DFT results

Calculations on MgFe2ScN3 (space group Cm) with r2SCAN yield a maximum on-site magnetic moment of 2.92 μB, a magnetization of 0.00 T and a ferromagnetic stabilization energy relative to the lowest competing magnetic order of -215.2 meV per magnetic atom.

Calculations on MgS (space group P42/mnm) with DD-RSH-CAM yield a calculated band gap of 5.6 eV.

Calculations on WSeF2 (space group P4212) (no spin) with r²SCAN+U+rVV10 yield an average volume per atom of 19 A^3/atom.

With r2SCAN, we obtain for Mn2Hf3MoN3 (space group P4/nmm) a shear elastic modulus of 147 GPa and a modulus of elasticity of 356 GPa.

With HSE06, we obtain for CaMn2As2 (space group I4/mmm) a calculated band gap of 0.7 eV.

With r²SCAN+rVV10, we obtain for AgCu2PO4 (space group P1) a volumetric mass density of 5.89 g/cc and a DOS at the Fermi level of 0.103 per eV per atom.

With r²SCAN+rVV10, we obtain for La2Yb2Te5 (space group I4/mmm) (remark: the magnetic order is undecided) a maximum on-site magnetic moment of 0.31 μB, a magnetization of 0.04 T, an abs(P(EF)) of 68 % and a ferromagnetic stabilization energy relative to the lowest competing magnetic order of 0.0 meV per magnetic atom.

With r²SCAN+rVV10, we obtain for BiGa2O5 (space group Pnma) a magnetic moment per atom of 0.0 Bohr magnetons per atom.

Calculations on the (10-14) surface of MgTi4V7O16 (space group R-3m) with r²SCAN+U yield a surface formation energy of 1.6 J/m^2.

Calculations on Nb2V5O10 (space group P-1) with r2SCAN yield a stabilisation energy of the lowest-energy order found (collinear or non-collinear) with respect to the candidate's own magnetic order of 0.0 meV per magnetic atom, a noncollinear stabilization energy with the crystal structure held fixed of 0.0 meV per magnetic atom, an E(lowest collinear) − E(noncollinear) of 0.0 meV per magnetic atom, a noncoplanar energy gain ΔE vs. the lowest collinear or coplanar spin arrangement of 0.0 meV per magnetic atom, a stabilization energy of the lowest collinear or noncollinear state relative to the ferromagnet of 253 meV per magnetic atom and a μ₀M (noncollinearity allowed) of 0.00 T.

Calculations on Fe6CN3 (space group P1) with r2SCAN yield a shear elastic modulus of 53 GPa and a modulus of elasticity of 141 GPa.

Calculations on CaSc2Ni (space group P21/m) with r2SCAN (remark: the magnetic order is undecided) yield a magnetic moment per atom of 0.0 Bohr magnetons per atom.

Measurements on BaCuSi2O6 (I41/acd) find a volume of 13.86 Å³/atom (diffraction). Calculations on BaCuSi2O6 (space group I41/acd) with r2SCAN yield an average volume per atom of 14 A^3/atom.

Calculations on Cs3FeI5F (space group Pc) with r²SCAN+U yield a heat of formation of -1.5 eV atom⁻¹.

With r²SCAN+rVV10, we obtain for PtTi2Te4 (space group P21/m) an average volume per atom of 25 A^3/atom.

Calculations on K3CoFe3O8 (space group P1) with HSE06 yield an average volume per atom of 17 A^3/atom.

Calculations on SrCr2ReO6 (space group R-3) with r²SCAN+U yield a volumetric mass density of 5.77 g/cc and an E_compound − E_competing phases of 89 meV/atom.

With r2SCAN, we obtain for Ru3B4 (space group P63/mmc) an average volume per atom of 10 A^3/atom.

Calculations on FeO (space group C2/c) with r²SCAN+U yield a magnetization of 0.00 T and a ferromagnetic stabilization energy relative to the lowest competing magnetic order of -26 meV per magnetic atom.

With r2SCAN, we obtain for MgCuZn3 (space group P3m1) a volumetric mass density of 6.44 g/cc, an E_compound − E_competing phases of 29 meV/atom, a cohesive energy of 2.13 eV atom⁻¹ and a DOS at the Fermi level of 0.22 per eV per atom.

With r²SCAN+U+rVV10, we obtain for CoSnWO6 (space group P2) a maximum on-site magnetic moment of 2.60 μB, a magnetization of 0.00 T and a ferromagnetic stabilization energy relative to the lowest competing magnetic order of -5 meV per magnetic atom.

With r2SCAN, we obtain for TiNb3Te2Se4 (space group C2221) (remark: the magnetic order is undecided) a magnetic moment per atom of 0.0 Bohr magnetons per atom.

With HSE06, we obtain for SrLaMnTaO6 (space group Pc) a maximum on-site magnetic moment of 4.24 μB, a magnetization of 0.00 T and a ferromagnetic stabilization energy relative to the lowest competing magnetic order of -4 meV per magnetic atom.

Calculations on SrCr4N4 (space group I4/m) (double counting: fixed, bands: r2scan, kelvin: 600) with r²SCAN+DMFT at 600 K with a fixed double counting, paramagnetic yield a DMFT gap in the paramagnetic phase of 0.0 eV, a max. long-lived local moment mz (DMFT, PM phase) of 1.02 μB and a maximum instantaneous local moment along a single axis (DMFT) of 2.21 μB.

Calculations on ordered Rb2Ge1.5Si0.5Te3 (space group P21) with r²SCAN+rVV10 yield a volumetric mass density of 4.34 g/cc, an E_compound − E_competing phases of 156 meV/atom and a cohesive energy of 3.03 eV atom⁻¹.

With r²SCAN+rVV10, we obtain for ordered In0.5Al0.5Te (space group R3m) an average volume per atom of 33 A^3/atom.

With r²SCAN+rVV10, we obtain for Zr2OSe3 (space group Ibam) a volumetric mass density of 6.41 g/cc, an E_compound − E_competing phases of 196 meV/atom, a cohesive energy of 5.75 eV atom⁻¹ and a DOS at the Fermi level of 0.24 per eV per atom.

Calculations on MnFeIn2O6 (space group Pnma) with r²SCAN+U yield a bulk elastic modulus of 185 GPa.

Calculations on SrCuAsF7 (space group P21/m) with r2SCAN yield a maximum on-site magnetic moment of 0.73 μB, a magnetization of 0.00 T and a ferromagnetic stabilization energy relative to the lowest competing magnetic order of -37 meV per magnetic atom.

Calculations on Mn6Si2B(21-30) (space group P-62m) with r2SCAN yield a surface formation energy of 2.1 J/m^2.

Calculations on B2O2S (space group Cm) with HSE06 yield a calculated smallest direct band-gap energy Eg,dir of 5.13 eV.

With r²SCAN+rVV10, we obtain for BiNbSb2Te6 (space group C2/m) (remark: the magnetic order is undecided) a maximum on-site magnetic moment of 1.42 μB, a magnetization of 0.07 T, an abs(P(EF)) of 100 % and a ferromagnetic stabilization energy relative to the lowest competing magnetic order of 3 meV per magnetic atom.